Computed values

When half-Heusler titanium nickel stannide [F-43m] is calculated with DFT-r2SCAN, the bulk modulus B0 is 137 GPa. When TiNiSn (F-43m) is measured, the bulk modulus is 124.9 GPa.
When Bi2GeLa [P4/mmm] is calculated with DFT-r2SCAN, the bulk modulus B0 is 59 GPa.
When CCdNi2Ru [P4/mmm] is calculated with MACE-MPA-0 (machine-learned potential), the bulk modulus B0 is 158 GPa.
We ran DFT-PBEsol on CaCdV2O7 [C2] and found that its bulk modulus B0 is 84 GPa.
We ran MACE-MPA-0 (machine-learned potential) on LaMn2Sn2 [I4/mmm] (remark: not the ground state) and found that its bulk modulus B0 is 67 GPa.
When FePtSe4 [P21/c] (using the FeNiSe4 cell parameters) is calculated with DFT-PBEsol, the bulk modulus B0 is 187 GPa.
We ran PET-OMat-S (machine-learned potential) on Co4Ni3 [I4/mmm] and found that its bulk modulus B0 is 178 GPa.
We ran SevenNet-0 (machine-learned potential) on C5Nb6P [P-31m] and found that its bulk modulus B0 is 229 GPa.